Calculated properties

C12H16Cl4N2O6Pt (#2) (at 4 GPa) was studied in HSE06+D3(BJ) (remark: doubtful), where its harmonic average of the effective mass of holes over crystal directions equals 4.493 m0. Within PET-OMat-S (machine-learned potential), Mn13Sn3 (Pm-3m) is found to have a VRH shear modulus G of 73.67 GPa, a VRH Young's modulus of 162.9 GPa, an elastic modulus C11 of 126.0 GPa, an elastic modulus C12 of 40.39 GPa, an elastic modulus C44 of 106.0 GPa and a Poisson's ratio (Hill) of 0.106. lanthanum cobalt oxide (LaCoO3) (#74) was studied in DFT (PBEsol), where its volume equals 10.9 Å3/atom. In the lab, LaCoO3 (Pm-3m) shows a volume of 11.15 Å³/atom (diffraction). Within PET-OMat-S (machine-learned potential), Sr6FeCoC8 (#2) is found to have a volume of 18.3 Å3/atom. ordered In0.5Ga0.5Se0.5Te0.5 (#160) was studied in DFT (LDA) (remark: doubtful: it includes the strain energy of another functional's geometry), where its formation energy per atom equals -0.32 eV atom⁻¹. Within DFT (r2SCAN), Fe4CoMn3B4 (#38) is found to have a net spin moment of 1.58 Bohr magnetons per atom. GaInO3 (#10) was studied in GAM, where its formation energy per atom equals -1.40 eV atom⁻¹. Bi5CN4 (#87) was studied in PET-OMAD-S (machine-learned potential), where its softest optical mode frequency at q = 0 (negative if unstable) equals -129.4 cm^-1. Within DFT (PBEsol), BiMnF6 (#148) (in the unit cell of BiRuF6) is found to have a computed band gap of 0.00 eV. Within DFT (r2SCAN), ScB6As7 (#146) is found to have a Debye temperature (elastic) of 462.3 K. A two-dimensional structure of ordered In0.5Ga0.5S0.5Se0.5 (+0.75% equibiaxial in-plane strain) was studied in DFT (r2SCAN) (remark: doubtful), where its electron affinity equals 3.60 eV. Within rSCAN, palmierite-type Ba3Nb2O8 is found to have a me* of 0.45 m0. Within hybrid DFT (HSE06), Mg3WN4 (#12) is found to have a volume of 12.1 Å3/atom. Al7PN2Sb4 (#160) was studied in PET-OMAD-S (machine-learned potential), where its formation energy per atom equals -0.10 eV atom⁻¹. Ga4B2As5Sb (#156) was studied in DFT (PBEsol), where its elastic modulus C44 equals 40.33 GPa, its Poisson's ratio (Hill) equals 0.245, its theoretical Vickers hardness (Hv, empirical model) equals 7.127 GPa, its polycrystalline longitudinal sound velocity equals 5.095 km s⁻¹, its transverse wave speed cT in a polycrystalline solid equals 2.960 km s⁻¹ and its Debye temperature (elastic) equals 357.5 K. CrRuP (#62) was studied in BLYP, where its computed direct gap Eg,dir equals 0.317 eV. Within DFT (r2SCAN), NaMg2AlSe4 (#121) is found to have a bulk modulus B0 of 43 GPa. Ge2Mg2STe3 (P4/mmm) was studied in DFT (LDA) (remark: doubtful: it includes the strain energy of another functional's geometry), where its formation energy per atom equals -0.53 eV atom⁻¹. C10H22MgN4O16P4 (#2) (at 2 GPa) was studied in optB86b-vdW, where its computed direct gap Eg,dir equals 4.293 eV. Within DFT (LDA), CHF3 (#173) (at 3 GPa) (remark: doubtful) is found to have a harmonic average of the effective mass of holes over crystal directions of 5.293 m0. Within hybrid DFT (HSE06), Li4SiGeS6 (P1) is found to have a computed direct gap Eg,dir of 3.913 eV. TaNb2MoCo8 (P3m1) was studied in hybrid DFT (HSE06), where its D(E) averaged from about 0.4 eV below to about 0.4 eV above EF equals 0.485 states/eV per atom, its spin polarisation near the Fermi level equals -6.05 % and its largest local magnetic moment (spin contribution) equals 2.223 μ_B. VReSe3Te (#6) was studied in PBEsol+DMFT, where its maximum dynamically screened moment of a d shell in the paramagnetic state equals 0.167 μ_B, its largest instantaneous d-shell moment m_inst equals 1.799 μ_B and its quasiparticle mass renormalization equals 1.125. Within BEEF-vdW, Au3Mg (#139) is found to have a volume of 18.4 Å3/atom. Experimentally, Au3Mg (Cmcm) has a volume of 16.92 Å³/atom (diffraction). Within PBEsol+D3(BJ), SrMg4Ge3 (#123) (remark: doubtful: it includes the strain energy of another functional's geometry) is found to have a formation energy per atom of -0.43 eV atom⁻¹. Within rVV10, C5H5BrClN (Pca21) (at 1.5 GPa) is found to have a harmonic average of the effective mass of holes over crystal directions of 3.005 m0. Within DFT (LDA), Sr2Cr2O5 (Pmmm) (on the lattice of Sr2Ti2O5) is found to have a D(E) averaged from about 0.2 eV below to about 0.2 eV above EF of 0.683 states/eV per atom, a spin polarisation near the Fermi level of 85.30 % and a largest local magnetic moment (spin contribution) of 2.522 μ_B. Within hybrid DFT (HSE06), strontia (SrO) (#194) (-2% (11-20) biaxial strain) is found to have a computed direct gap Eg,dir of 4.607 eV, a median energy of optical excitations of 10.74 eV, a strain energy Es of 8.567 meV/atom and an average in-plane stress (tensile positive) of -4.111 GPa. Experimentally, unstrained SrO (NaCl type, Fm-3m) has a smallest direct gap of 5.79 eV (single crystal, 2 K, direct gap at X point). C4H6N4O3Se2 (#2) was studied in HSE06+D3, where its computed band gap equals 4.36 eV. K6OSe2 (P-3m1) was studied in DFT (r2SCAN), where its threshold energy for strong absorption (10 per micrometer) equals 3.236 eV, its 589 nm reflectivity equals 12.37 %, its refractive index at 589 nm equals 2.085, its imaginary part of the refractive index at 589 nm equals 0.011, its refractive index at 193 nm equals 1.374 and its imaginary part of the refractive index at 193 nm equals 1.520. Within hybrid DFT (HSE06), Cu5Zn4In (#123) (-0.8% uniaxial deformation along [110]) is found to have a volume of 13.8 Å3/atom. Within DFT (PBEsol), Cu6Si (P4/mmm) is found to have an elastic modulus C33 of 183.8 GPa, an elastic modulus C44 of 61.15 GPa, a Poisson's ratio (Hill) of 0.409, a polycrystalline longitudinal sound velocity of 4.872 km s⁻¹, a transverse wave speed cT in a polycrystalline solid of 1.914 km s⁻¹ and a Debye temperature (elastic) of 279.4 K.